According to r2SCAN, monoclinic HfNbNO3 (P21) has a volume of 11.1 Å³ per atom.

At the PBE level, monoclinic HfZrTi2O8 (P2) shows a volume of 13.0 Å³ per atom.

At the PBE level, CdGa4As4Se (R3m) shows a volume of 24.8 Å³ per atom.

According to PBEsol, orthorhombic Mn2FeGe (Ama2) has a volume of 11.4 Å³ per atom.

According to PBE+D3(BJ), HfSSe (P3m1) has a volume of 22.9 Å³ per atom.

According to LDA, orthorhombic InSc2N3 (Immm) has a volume of 11.4 Å³ per atom.

According to PET-MAD-S 1.6+D3(BJ) (machine-learned potential), rhombohedral gallium(II) sulfide (R3m) has a volume of 21.4 Å³ per atom. Measurements on GaS (P63/mmc) find a volume of 21.57 Å³/atom (diffraction).

At the PBEsol level, orthorhombic lithium chromate (Cmcm) shows a volume of 10.6 Å³ per atom. In the lab, Li2CrO4 (R-3) shows a volume of 12.68 Å³/atom (diffraction).

According to PBE, monoclinic VMoNi4 (C2/m) has a volume of 11.9 Å³ per atom.

At the PBE level, monoclinic Ge3SSeTe (Cm) shows a volume of 24.4 Å³ per atom.

At the PBEsol level, HfTiN2 (P4/mmm) shows a volume of 10.5 Å³ per atom.

According to SevenNet-l3i5 (machine-learned potential), trigonal CoPtCu (P3m1) has a volume of 12.8 Å³ per atom.

According to bond-order (force field), cubic Cd4Te3Se (P-43m) has a volume of 32.3 Å³ per atom.

At the PET-OMAD-S (machine-learned potential) level, trigonal Ga3NAs2 (P3m1) shows a volume of 18.7 Å³ per atom.

At the PBEsol level, In4AlGaP6 (P1) shows a volume of 23.6 Å³ per atom.

According to PBE, tetragonal Ba3Sr3Pb2S2 (P-4m2) has a volume of 41.1 Å³ per atom.

At the PBE level, In5P4As (R3m) shows a volume of 27.1 Å³ per atom.

According to LDA, RuOCl2 (Immm) has a volume of 17.1 Å³ per atom.

According to PBEsol, monoclinic Ni2PdSb4 (C2/m) has a volume of 19.3 Å³ per atom.

At the PBE+D3(BJ) level, rhombohedral PbSnI6 (R3) shows a volume of 40.8 Å³ per atom.

According to PET-OMat-S (machine-learned potential), orthorhombic Ta3Nb3W2 (Pmmm) has a volume of 17.6 Å³ per atom.

According to GFN1-xTB (tight binding), monoclinic InGa3N4 (Cm) has a volume of 13.9 Å³ per atom.

According to r2SCAN, rhombohedral lanthanum scandate (R-3c) has a volume of 13.3 Å³ per atom. As measured, LaScO3 (Pnma) has a volume of 13.31 Å³/atom (diffraction).

At the PBEsol level, alpha-quartz germanium dioxide shows a volume of 13.6 Å³ per atom. As measured, GeO2 (P3221) has a volume of 13.54 Å³/atom (298 K, diffraction).